Computed values

crystal, symmetry, system, theory, remark, net magnetic moment μ [μB per atom], measured
V3Mn3Sn2, "P-6m2, hexagonal", -, r2SCAN, doubtful, 0.7, -
FeBr2, -, "ultrathin sheet, two layers, turned 180°, Br over Br", PBE, -, 1.3, -
ordered W0.5Mo0.5Co3, "P-6m2, hexagonal", -, PBE, -, 0.2, -
PtIrCo, "P3m1, trigonal", -, PBEsol, not the ground state, 0.6, -
CoRhNi2Cu2, "Pmm2, orthorhombic", 1 + 1 superlattice, PBE, -, 0.6, -
FeCoPt4Ni2, Pmmm, 1 + 1 superlattice, r2SCAN, -, 1.1, -
MnFe3Pt2Co2, "Amm2, orthorhombic", -, LAK, -, 2.1, -
Ta2MoCo, "Fm-3m, cubic", -, PBEsol, -, 0.2, -
NiClBr, -, ultrathin sheet, PBEsol+U, -, 0.7, -
SrMnO3, "P63/mmc, hexagonal", -, r2SCAN, -, 0.6, -
LaCeCu2Sn2, "P-6m2, hexagonal", 2 + 2 superlattice, PBE, -, 0.1, -
FeCoPt3PdNi2, "Pmm2, orthorhombic", 1 + 1 superlattice, PBE, -, 1.0, -
FeB, Pnma, -, WC, -, 0.6, "saturation moment per atom 0.56 μB (FeB type, bulk magnetic measurements)"
awaruite (Ni3Fe), -, -, revPBE, -, 1.2, saturation moment per atom 1.183 μB (magnetic induction)
FeCoPdNi, "R3m, rhombohedral", -, PBEsol, -, 1.3, "FeCoPdNi (alloy, Fm-3m): saturation moment per atom 1.453 μB (50 K, isothermal magnetization)"
NiPd, P-6m2, 1 + 1 superlattice, r2SCAN, doubtful, 0.6, -
Mn2RhCo, "Fm-3m, cubic", -, LDA, -, 2.0, -
Mn2CuCoSnGe, "P-6m2, hexagonal", 1 + 1 superlattice, SCAN, -, 1.3, -
Mn2NiCuSb2, "P-4m2, tetragonal", -, SCAN, -, 1.5, -
CoNiTa4, "P4/mmm, tetragonal", 1 + 1 superlattice, PBE, -, 0.2, -
MoVS2Se2, "P3m1, trigonal", -, LDA (VWN), -, 0.0, -
HfVO4, P-421m, 2 + 2 superlattice, PBEsol, -, 0.2, -
V3Mn3SnPb, P-6m2, 1 + 1 superlattice, r2SCAN, doubtful, 0.5, -
CoO2, -, "ultrathin sheet, two layers, parallel, O over Co", r2SCAN+D3(BJ), -, 0.3, -
CrFeC2, "P-6m2, hexagonal", -, PBE, -, 0.5, -
Ti4CoNiCu2, P4mm, 1 + 1 superlattice, BLYP, -, 0.1, -
AlVSe4, "P2/m, monoclinic", -, LDA (VWN), -, 0.0, -
Co, Fm-3m, -, r2SCAN, -, 1.9, "saturation moment per atom 1.7 μB (fcc, approximate value)"
Co4NiPtCu2, P2/m, 2 + 2 superlattice, PBE, -, 0.9, -
Cu2AlInO4, "P3m1, trigonal", 1 + 1 superlattice, HSE06, -, 0.1, -
CoNiCu, "P3m1, trigonal", -, PBEsol, -, 0.7, -
ZrCrCN, "P3m1, trigonal", -, PBEsol, -, 0.4, -